Computed values

Q: What does DFT-r2SCAN give for orthorhombic boron oxide [#43]?
A: The mean atomic volume is 12 Å3/atom.
In experiments on B2O3 (P3121), the volume is 9.05 Å³/atom (diffraction).

Task: estimate the DFT-r2SCAN result for rhombohedral Y<sub>2</sub>FeAl<sub>3</sub> [#166].
Answer: mean atomic volume 19 Å3/atom

Task: estimate the r2SCAN+D3 result for β-antimony tetroxide.
Answer: mean atomic volume 13 Å3/atom
Measurements on SbO2 (C2/c) find a volume of 12.66 Å³/atom (diffraction).

Task: estimate the rev-vdW-DF2 result for orthorhombic BaPbO<sub>2</sub> [#31].
Answer: mean atomic volume 20 Å3/atom